DFT results

Task: estimate the r2SCAN+rVV10 result for the (110) surface of zinc-blende GaBi (space group F-43m) (9.0 Å film).
Answer: calculated energy band gap 0.2 eV

Q: What does HSE06@PBE give for orthorhombic HfZr₂N₄ (space group No. 74)?
A: The calculated energy band gap is 1.8 eV.

Task: estimate the PBE+D3 result for trigonal Ag₂LiCl₂Br (space group No. 156).
Answer: calculated energy band gap 1.8 eV

Task: estimate the HSE06@PBE result for a free-standing 2D crystal of rhombohedral Bi₂Te₂Se (space group No. 160) (1-layer-thick film).
Answer: calculated energy band gap 1.6 eV
In experiments on bulk Bi2Te2Se (R-3m), the band gap is 0.3 eV.

Q: What does LDA give for the (010) surface of orthorhombic Ti₂NbN₃ (space group No. 71) (film thickness 6.5 Å)?
A: The calculated energy band gap is 0.0 eV.

Q: What does r2SCAN give for the (100) surface of monoclinic Ir₂B₃ (space group No. 12) (film thickness 5.2 Å)?
A: The calculated energy band gap is 0.0 eV.

Task: estimate the PBEsol result for a free-standing 2D crystal of Sn₂SeSO₈.
Answer: calculated energy band gap 3.6 eV

Task: estimate the LDA result for the (112̄0) surface of rhombohedral AgAl (space group No. 166) (film thickness 7.4 Å).
Answer: calculated energy band gap 0.0 eV

Task: estimate the PBEsol result for the (0001) surface of hexagonal diamond Si (space group P63/mmc) (19.1 Å film, hydrogen-capped).
Answer: calculated energy band gap 0.5 eV
Experimentally, bulk Si (4-layer polytype, P63/mmc) has a band gap of 1.2 eV (optical transmission).

Q: What does PBEsol give for tetragonal CoNiAl₂ (space group No. 123)?
A: The calculated energy band gap is 0.0 eV.

Q: What does r2SCAN give for the (010) surface of orthorhombic HfWO₄ (space group No. 65) (film thickness 7.0 Å)?
A: The calculated energy band gap is 0.0 eV.

Task: estimate the HSEsol result for the (010) surface of monoclinic AlGa₃N₄ (space group No. 8) (film thickness 7.9 Å).
Answer: calculated energy band gap 3.2 eV
Experimentally, AlGa3N4 (alloy, P63mc) has a band gap of 3.95 eV (film, 106 nm, 300 K, spectroscopic ellipsometry).